Computed values

Ni2Co3Pd (P-6m2), biaxially strained by -0.5% in the (11-20) plane by EAM (force field) (remark: without LO-TO splitting) => highest-frequency Γ mode without LO–TO splitting 310 cm^-1
Mg2Ag2Ga2Se3S3 (P1) by PBEsol => V/N 23.2 A^3/atom
Ca2LaSe3 (Immm) by r²SCAN => a-axis length 4.216 Å, cell parameter along the b axis 6.006 Å, c-axis length 12.75 Å, D_calc 4.689 g/cm3, average nearest-neighbor distance ⟨dNN⟩ 2.960 Å
rocksalt ZrN, biaxially strained by +3% in the (111) plane by PBEsol => mean density of states in a window of roughly ±0.2 eV centred on EF 0.324 states/eV per atom, mean Fermi speed 10.04 10⁵ m/s, unscreened plasma energy averaged over polarisation directions 8.536 eV, intraband plasma energy for polarisation parallel to the basal plane 8.471 eV, Drude ħω_p (c-axis component) 8.664 eV, ρ0λ averaged over transport directions 6.986 10⁻¹⁶ Ω m² [experiment: ZrN (Fm-3m): plasma energy 7.35 eV (film, 295 K, Drude-Lorentz fit to published optical spectra), plasma energy 8.07 eV (film, 295 K, Drude-Lorentz fit to published optical spectra), plasma energy 7.66 eV (film, 295 K, Drude-Lorentz fit to published optical spectra)]
ZnZrO3 (R-3) by r²SCAN (remark: without LO-TO splitting) => highest-frequency Γ mode without LO–TO splitting 656 cm^-1
Sc3Zn4Si2 (P-62m) by PBEsol => V/N 16.0 A^3/atom
ZrRhCo4 (F-43m) by MACE-MPA-0 (machine-learned potential) => polycrystalline longitudinal elastic wave velocity vl 5.697 km s⁻¹, polycrystalline transverse sound velocity 3.014 km s⁻¹, elastic Debye temperature θD 425.3 K
CsVOBr2Cl2 (C2) by r²SCAN (remark: doubtful) => hole effective mass mh* harmonically averaged over directions 2.607 m0